Compound  Symmetry  Case  expt.  Method  Remark  Result
Li4HgGeO4  C2/m, no. 12  -  -  SCAN  -  near-Fermi-level density of states (DOS, window half-width ≈ 0.2 eV) 0.156 states/eV per atom
ScZnTlC2  P-4m2, no. 115  at 15 GPa  -  PBE  doubtful  near-Fermi-level density of states (DOS, window half-width ≈ 0.2 eV) 0.091 states/eV per atom
fcc cobalt metal  -  +1% uniaxial strain along [111]  Co (cubic close-packed (fcc), nanocrystalline, Fm-3m): ordered moment 1.8 μB (film, 21.6 nm, for Co, 300 K, SQUID magnetometry)  PW91  -  near-Fermi-level density of states (DOS, window half-width ≈ 0.2 eV) 1.191 states/eV per atom; mean Fermi speed 3.680 10⁵ m/s; spin polarization near EF -74.23 %; maximum local spin moment 1.718 μ_B
ordered Si0.5Sn0.5  Fm-3m, no. 225  -  -  WC  -  near-Fermi-level density of states (DOS, window half-width ≈ 0.2 eV) 0.526 states/eV per atom; mean Fermi speed 12.88 10⁵ m/s; relative total energy (P3m1 phase taken as zero) 152.9 meV per atom
antiperovskite Co3SnC  Pm-3m  +2.4% biaxial strain in the (001) plane, other dimensions held  -  WC  -  near-Fermi-level density of states (DOS, window half-width ≈ 0.2 eV) 0.790 states/eV per atom; spin polarization near EF -23.45 %; maximum local spin moment 0.649 μ_B; strain energy 19.37 meV per atom; average of the two in-plane principal stresses (tension taken as positive) 11.15 GPa
SrZrPt2Bi2  R3m, no. 160  +1.5% biaxial strain in the (0001) plane  -  PBEsol  -  near-Fermi-level density of states (DOS, window half-width ≈ 0.2 eV) 0.111 states/eV per atom; strain energy 4.936 meV per atom; average of the two in-plane principal stresses (tension taken as positive) 2.143 GPa
PdNiGe2  P21/m, no. 11  -  -  PBEsol  -  near-Fermi-level density of states (DOS, window half-width ≈ 0.2 eV) 0.320 states/eV per atom
WPb2  P6222, no. 180  -  -  PBEsol  -  near-Fermi-level density of states (DOS, window half-width ≈ 0.2 eV) 0.711 states/eV per atom